{"formula": "wurtzite MgTe", "xc": "r²SCAN+SOC", "electron band mass [m_e]": 0.19}
{"formula": "Co₃RuSi₈", "sg": "Cmmm, #65", "xc": "MACE-MPA-0 (machine-learned potential)", "enthalpy of formation [eV atom⁻¹]": -0.42}
{"formula": "Zn5S2Se3", "sg": "I-4m2", "case": "+1% biaxial strain in the (100) plane", "xc": "hybrid DFT (HSE06)", "computed E_g [eV]": 2.44, "expt.": "ZnS0.4Se0.6 (alloy, F-43m): band gap = 2.83 eV (film, optical transmittance)"}
{"formula": "BaSi₂", "sg": "P6/mmm, #191", "case": "under an applied pressure of 1.5 GPa", "xc": "DFT-PBE", "remark": "without LO-TO splitting", "top zone-centre optical mode [1/cm]": 425, "expt.": "BaSi2 (orthorhombic, Pnma): highest zone-centre phonon = 486 cm⁻¹ (film, Raman microscopy)"}
{"formula": "Mg₂CaSb₂", "sg": "P3̄m1, #164", "xc": "RPBE", "volume per atom [Å³ per atom]": 30.1, "expt.": "volume = 28.51 Å³/atom (diffraction)"}
{"formula": "Na2TaNbO6", "sg": "Amm2", "case": "+0.8% uniaxial strain along [010]", "xc": "MACE-MPA-0 (machine-learned potential)", "volume per atom [Å³ per atom]": 12.9}
{"formula": "TiTaNi2Si4", "sg": "P2/m", "xc": "MACE-MPA-0 (machine-learned potential)", "enthalpy of formation [eV atom⁻¹]": -0.44}
{"formula": "SnPtAu₂", "sg": "Fm3̄m, #225", "xc": "SevenNet-0 (machine-learned potential)", "enthalpy of formation [eV atom⁻¹]": -0.01}
{"formula": "Ti₆HfC₂N₅", "sg": "R3m, #160", "case": "-3.6% biaxial (0001) strain at constant perpendicular cell length", "xc": "DFT-PBEsol", "computed E_g [eV]": 0.00}
{"formula": "Cu₂La", "sg": "P6/mmm, #191", "case": "under an applied pressure of 2 GPa", "xc": "PET-OMat-S (machine-learned potential)", "volume per atom [Å³ per atom]": 20.1, "expt.": "Cu2La (P6/mmm) at ambient pressure: volume = 20.81 Å³/atom (diffraction)"}
{"formula": "infinite-layer CuCaO₂", "case": "(100) biaxial strain, ε = -4.5%", "xc": "DFT-PBE", "electronic DOS in a window of about ±0.2 eV centered on the Fermi energy [states/eV per atom]": 0.181, "mean magnitude of the group velocity on the Fermi surface [10⁵ m/s]": 6.456, "E_strained − E_unstrained [meV/atom]": 37.69, "mean in-plane stress σ_∥ (positive = tensile) [GPa]": -12.11}
{"formula": "MgLu2S4", "sg": "Fd-3m", "xc": "DFT-PBEsol", "volume per atom [Å³ per atom]": 23.0, "expt.": "volume = 23.44 Å³/atom (diffraction)"}
{"formula": "LiBeBi", "sg": "P4/nmm", "xc": "PBE+D3(BJ)", "enthalpy of formation [eV atom⁻¹]": -0.05}
{"formula": "B2 FeCo", "sg": "Pm3̄m, #221", "xc": "r²SCAN+rVV10", "electronic DOS in a window of about ±0.2 eV centered on the Fermi energy [states/eV per atom]": 0.350, "mean magnitude of the group velocity on the Fermi surface [10⁵ m/s]": 6.546, "spin polarisation near the Fermi level [%]": -26.55, "maximum site-projected spin moment [μ_B]": 3.028, "expt.": "ordered moment = 3.05 μB (ordered CsCl type, for Fe, approximate)"}
{"formula": "TiZrSiN", "sg": "R3m, #160", "xc": "DFT (LDA)", "electronic DOS in a window of about ±0.2 eV centered on the Fermi energy [states/eV per atom]": 0.521, "mean magnitude of the group velocity on the Fermi surface [10⁵ m/s]": 4.815}
{"formula": "SrCsF₃", "sg": "Pm3̄m, #221", "xc": "LAK", "volume per atom [Å³ per atom]": 21.7}
{"formula": "CdSb₂", "sg": "P2₁/m, #11", "xc": "DFT (r2SCAN)", "remark": "doubtful", "electronic DOS in a window of about ±0.2 eV centered on the Fermi energy [states/eV per atom]": 0.370}
{"formula": "HgSnPb₂Te₄", "sg": "Imm2, #44", "xc": "BLYP", "remark": "doubtful: it includes the strain energy of another functional's geometry", "energy relative to the P4mm ordering [meV/atom]": 0.574}
{"formula": "BP", "sg": "R3̄m, #166", "xc": "DFT-PBE", "isotropic shear modulus μ (Hill approximation) [GPa]": 158.0, "E_Hill [GPa]": 356.4, "C11 [GPa]": 393.2, "C12 [GPa]": 60.12, "C13 [GPa]": 33.44, "expt.": "BP (F-43m): shear modulus = 157 GPa (polycrystal, derived from nanoindentation modulus and X-ray bulk modulus), Young's modulus = 362 GPa (polycrystal, nanoindentation)"}
{"formula": "SnGeSi4As8", "sg": "Pm", "xc": "DFT-PBE", "electronic DOS in a window of about ±0.4 eV centered on the Fermi energy [states/eV per atom]": 0.266}
{"formula": "Al₃BSb₂As₂", "sg": "Pmm2, #25", "xc": "DFT-PBEsol", "enthalpy of formation [eV atom⁻¹]": 0.02}
{"formula": "W₄Se₇Te", "sg": "P3m1, #156", "xc": "PET-OMAD-S+D3(BJ) (machine-learned potential)", "volume per atom [Å³ per atom]": 19.3}
{"formula": "InSbTe₃", "case": "2D sheet, biaxial strain ε_∥ = +3%", "xc": "BLYP", "remark": "doubtful", "electronic DOS in a window of about ±0.2 eV centered on the Fermi energy [states/eV per atom]": 0.094}
{"formula": "Zn₂STe", "sg": "P4̄m2, #115", "case": "(001) biaxial strain, ε = -2%", "xc": "DFT-PBE", "cell parameter a [angstrom]": 4.039, "unit-cell edge length c [angstrom]": 5.924, "crystal density [g/cm3]": 4.990, "avg. NN distance r_NN [angstrom]": 2.455, "shortest Zn nearest-neighbour distance [angstrom]": 2.402, "largest Zn–ligand distance in the first coordination shell [angstrom]": 2.615}
{"formula": "In2AlPSb2", "sg": "Cm", "case": "+0.8% biaxial strain in the (001) plane", "xc": "DFT-PBE", "volume per atom [Å³ per atom]": 30.7}
{"formula": "ZnMgO₂", "sg": "R3̄m, #166", "case": "(0001) biaxial strain, ε = +2%", "xc": "DFT-PBE", "cell parameter a [angstrom]": 3.098, "unit-cell edge length c [angstrom]": 29.39, "crystal density [g/cm3]": 4.963, "avg. NN distance r_NN [angstrom]": 2.158, "shortest Zn nearest-neighbour distance [angstrom]": 2.178, "largest Zn–ligand distance in the first coordination shell [angstrom]": 2.188}
{"formula": "Ga2InN3", "sg": "R3", "case": "+1.6% uniaxial strain along [0001]", "xc": "DFT (r2SCAN)", "mean ε_trans [%]": -0.352}
{"formula": "SnGe2Si", "sg": "Cm", "case": "R3m order with 75% unlike pairs", "xc": "DFT (LDA)", "electronic DOS in a window of about ±0.4 eV centered on the Fermi energy [states/eV per atom]": 0.065, "E_rel (reference: Cm ordering, 62% unlike pairs) [meV/atom]": 33.62}
{"formula": "Bi₂CrTi₄", "sg": "I4/mcm, #140", "xc": "DFT-PBE", "volume per atom [Å³ per atom]": 20.3}
{"formula": "SnGeSSe", "case": "2D sheet", "xc": "DFT (LDA)", "cell parameter a [angstrom]": 3.904, "b lattice parameter [angstrom]": 4.248, "avg. NN distance r_NN [angstrom]": 2.521, "geometric thickness (center to center of the outermost atoms) [angstrom]": 2.636, "shortest Sn nearest-neighbour distance [angstrom]": 2.547, "largest Sn–ligand distance in the first coordination shell [angstrom]": 2.772}
{"formula": "PbNaI₃", "sg": "Pm3̄m, #221", "xc": "DFT-PBEsol", "isotropic shear modulus μ (Hill approximation) [GPa]": 6.23, "E_Hill [GPa]": 16.69, "C11 [GPa]": 43.54, "C12 [GPa]": 4.16, "C44 [GPa]": 2.13, "ν_VRH": 0.339}
{"formula": "Cd₈SSe₇", "sg": "Pm, #6", "xc": "DFT (LDA)", "cell parameter a [angstrom]": 10.09, "b lattice parameter [angstrom]": 4.236, "unit-cell edge length c [angstrom]": 10.09, "crystal density [g/cm3]": 5.724, "avg. NN distance r_NN [angstrom]": 2.581, "angle β between the conventional lattice vectors a and c [degrees]": 93.33}